DFT results

ReTaHf [Imma, No. 74] was studied in SevenNet-0 (machine-learned potential), where its cell volume per atom equals 18.7 A^3/atom.
Within LAK, TiZrHf4N4 [Pm, No. 6] (remark: doubtful: it includes the strain energy of another functional's geometry) is found to have an alloy formation enthalpy from the P2/m parent compounds Hf2ZrN2 and Hf2TiN2 of 12.36 meV/atom.
An ultrathin sheet of 1T-cobalt ditelluride (1L) was studied in DFT-LDA, where its workfunction equals 5.08 eV.
Within r²SCAN, a neutral Ca vacancy in C15 CaIr2 [Fd-3m] (24-atom cell) is found to have an electronic density of states near the Fermi level (within about 0.4 eV) of 0.826 states/eV per atom.
Al8CuRhPtCo [Cmmm, No. 65] was studied in PET-OMat-S (machine-learned potential) (remark: doubtful: the cell and its end members may not have kept one structure), where its alloy formation enthalpy from the Cmmm parent compounds CoRh2CuAl8 and CoPt2CuAl8 equals 3.614 meV/atom.
Within r²SCAN, the Co2AsI (11-20) surface [P-6m2, No. 187] (9.0 Å thick film) (remark: doubtful: it includes the strain energy of another functional's geometry) is found to have an E_surf of 0.45 J m⁻².
The (11-20) surface of GaVC2 [P63mc] (8.3 Å film) was studied in GGA-PBEsol, where its EA equals 4.14 eV.
the dhcp copper (0001) surface (14.5 Å thick film) was studied in MS2, where its electronic density of states near the Fermi level (within about 0.2 eV) equals 0.330 states/eV per atom.
Within PET-OMAD-S (machine-learned potential), Sc2OSeTe [R3m, No. 160] is found to have a cell volume per atom of 19.0 A^3/atom.
A (110) slab of stishovite (silicon dioxide) [P4_2/mnm, No. 136] (11.9 Å thick film) was studied in DFT-LDA, where its calculated lowest direct band-gap energy E_dir equals 4.029 eV. When bulk SiO2 (P42/mnm) is measured, the optical gap is 8.75 eV (single crystal, 290 K, optical absorption threshold).
CuY2KS4 [Cmcm, No. 63] was studied in GGA-PBE (remark: doubtful: it includes the strain energy of another functional's geometry), where its formation energy equals -1.71 eV/atom.
Within PET-OMat-S+D3(BJ) (machine-learned potential), a sheet of Hf2Sn2S3Se5 [Cm] (2 layers) is found to have a cleavage energy of 0.39 J m⁻².
Within GGA-PBE, cerium on the indium site (site 3 of 3) in GaIn3O6 [R3, No. 146] (doped with 16.7% cerium) (remark: doubtful: the moment doesn't fit the electron count, so bands are partly filled on this k-mesh) is found to have a net spin magnetisation per cell of 0.559 Bohr magnetons and a highest spin magnetic moment among all atomic sites of 0.576 Bohr magnetons.
the alpha-molybdenum diboride (11-20) surface (7.6 Å thick film) was studied in DFT-LDA, where its workfunction equals 5.54 eV.
the NiFe2Ru (110) surface [P4/mmm, No. 123] (8.4 Å thick film) was studied in r²SCAN, where its net magnetization equals 2.07 μB per atom.
A neutral O interstitial in YGe2NbO8 [I-4] (24-atom cell, from the pure elements) was studied in GGA-PBEsol, where its formation enthalpy equals 1.56 eV.
Within GGA-PBEsol, a neutral aluminum-on-gallium antisite defect in Al4GaInP4As2 [C2, No. 5] (48-atom host supercell, chemical potentials taken from the elemental phases) is found to have a formation enthalpy of -0.34 eV.
Within DFT-LDA, a neutral Cd vacancy (site 2 of 2) in a sheet of Cd2AsPSe6 (30-atom cell) (remark: doubtful) is found to have a net spin magnetisation per cell of 0.001 Bohr magnetons.
Vanadium on the molybdenum site in MoTiS4 [P-6m2, No. 187] (substituted fraction x = 1/4) was studied in GGA-PBE, where its electronic density of states near the Fermi level (within about 0.4 eV) equals 0.350 states/eV per atom.
Within GGA-PBEsol, arsenic on the carbon site in Ti3C2F [P-4m2, No. 115] (substituted fraction x = 1/8) is found to have a substitutional energy of 0.42 eV.
Within HSE06@PBE, Ba2ZrHfO6 [Fm-3m] is found to have a calculated bandgap energy of 5.21 eV.
Within GGA-PBEsol, the PtScMgSi (10-10) surface [P6_3mc, No. 186] (3.7 Å thick film) is found to have an electronic density of states near the Fermi level (within about 0.2 eV) of 1.083 states/eV per atom.
Within r2SCAN+D3(BJ), an ultrathin sheet of PtTiSe3Te [Pm, No. 6] (1L) (remark: doubtful: the gap is so narrow that the bands may be crossed or inverted) is found to have a calculated lowest direct band-gap energy E_dir of 0.457 eV.
Within DFT-LDA, a neutral Mn vacancy in MnHfO3 [R3c] (40-atom cell) is found to have a net spin magnetisation per cell of 3 Bohr magnetons and a highest spin magnetic moment among all atomic sites of 3.784 Bohr magnetons.